Calculated properties

DFT (r2SCAN) predicts that Sb₂TiAlO₆ (space group Pmm2) has a calculated bandgap of 0.00 eV.

optB88-vdW predicts that AuO2 (space group Fmmm) (+3% biaxial strain in the (001) plane) has a calculated bandgap of 0.00 eV.

DFT (r2SCAN) gives TiPt (space group R3̄m) a calculated bandgap of 0.00 eV.

DFT (r2SCAN) gives ScGaO₃ (space group P6₃/mmc) (+2% uniaxial strain along [0001], other dimensions held) a calculated bandgap of 3.35 eV.

AM05 gives Hf2ZrTiO8 (space group Pmm2) (+3% uniaxial strain along [100], other dimensions held) a calculated bandgap of 2.04 eV.

DFT (PBE) predicts that Nb₂C (space group Fd3̄m) has a calculated bandgap of 0.00 eV. Experimentally, NbC0.5 (alloy, orthorhombic) has a band gap of 0 eV (a metal, no gap).

DFT (PBE) gives VCoSi (space group F-43m) (+3% uniaxial strain along [001]) a calculated bandgap of 0.46 eV.

DFT-LDA gives a sheet of Al2SeS (+2% biaxial strain in its plane) a calculated bandgap of 1.87 eV.

GW (G₀W₀@PBE) gives 4H-ZnS (space group P6₃mc) (+1.6% biaxial strain in the (0001) plane) a calculated bandgap of 2.93 eV. In the lab, unstrained ZnS (4H, P63mc) shows a band gap of 3.85 eV.

hybrid DFT (HSE06) predicts that InAlN₂ (space group P3m1) (P3m1 order with 38% unlike pairs) has a calculated bandgap of 1.56 eV. In experiments on Al0.5In0.5N (alloy, wurtzite, P63mc), the optical gap is 2.56 eV (film, sputtered on sapphire, degenerate n-type 10^20-10^21 cm-3, Burstein-Moss shifted).

DFT (PBEsol) predicts that ZnSnH₆ (space group R3̄m) (at 20 GPa) has a calculated bandgap of 0.00 eV.

B3LYP gives KAg₃Se₂ (space group C2/m) (+3% biaxial strain in the (010) plane) a calculated bandgap of 1.06 eV. As measured, unstrained KAg3Se2 (C2/m) has a band gap of 1.0 eV (powder, UV-vis spectroscopy).

DFT (r2SCAN) gives SnSiO₄ (space group P2) a calculated bandgap of 3.36 eV.

DFT (PBE) gives GeMo₃C₃Sn (space group P3m1) (at 5 GPa) a calculated bandgap of 0.00 eV.

DFT (PBE) predicts that Cd₂SeTe (space group R3m) (+3% biaxial strain in the (0001) plane, other dimensions held) (remark: doubtful: the gap is so narrow that the bands may be crossed or inverted) has a calculated bandgap of 0.14 eV.

DFT (PBE) predicts that Ge₂Si (space group Imm2) has a calculated bandgap of 0.49 eV.

DFT (r2SCAN) predicts that In₃GaTe₄ (space group I422) (at 0.5 GPa) has a calculated bandgap of 0.19 eV.

HSEsol predicts that SbGaAl₂N₄ (space group Pm) has a calculated bandgap of 0.58 eV.

r²SCAN+D3(BJ) predicts that InS (space group P63/mmc) has a calculated bandgap of 1.25 eV. When InS (Pnnm) is measured, the band gap is 1.9 eV (single crystal, 300 K, optical measurements).

DFT (PBE) predicts that TiTaCr₂N₄ (space group P2/m) (at 2.5 GPa) has a calculated bandgap of 0.00 eV.

HSE06@PBE gives InGaP₂ (space group P3m1) (+4.5% biaxial strain in the (0001) plane) a calculated bandgap of 0.80 eV. Experimentally, unstrained InGaP2 (alloy, F-43m) has a band gap of 1.9 eV (295 K).

optB86b-vdW gives Ru₄CoNiAl₆ (space group Cmmm) (+2% biaxial strain in the (001) plane) a calculated bandgap of 0.00 eV.

GW (G₀W₀@PBE) gives Pb2ZrHfO6 (space group P4/mmm) a calculated bandgap of 2.56 eV.

GLLB-SC predicts that Cd₃Hg₃Be₅ZnS₁₂ (space group P31m) (-1.5% biaxial strain in the (0001) plane) has a calculated bandgap of 1.68 eV.

DFT (PBE) predicts that CoNi₂SO₆ (space group R3) has a calculated bandgap of 0.00 eV.

DFT (PBEsol) predicts that SnGeC₂O₈ (space group Cmm2) (on the lattice of SnGeSi2O8) has a calculated bandgap of 2.55 eV.

HSE06@PBE predicts that BaSrHfSnO₆ (space group F4̄3m) (+0.75% uniaxial strain along [110]) has a calculated bandgap of 5.87 eV.

DFT (PBEsol) predicts that Y2GaScAs4 (space group P3m1) (at 3 GPa) (remark: doubtful: the gap is so narrow that the bands may be crossed or inverted) has a calculated bandgap of 0.07 eV.

r²SCAN+rVV10 gives SrTiO₃ (space group R3m) a calculated bandgap of 2.26 eV. Measurements on SrTiO3 (Pm-3m) find a band gap of 3.2 eV (298 K).

HSE06@PBE gives Cd2Zn6SeS5Te2 (space group Cmm2) (+1% biaxial strain in the (001) plane) a calculated bandgap of 1.71 eV.

B3LYP gives CdHgSe₂ (space group P3m1) a calculated bandgap of 0.79 eV.

HSE03 predicts that Sc₃AlN₄ (space group Pmmm) (-0.75% biaxial strain in the (100) plane) has a calculated bandgap of 1.09 eV.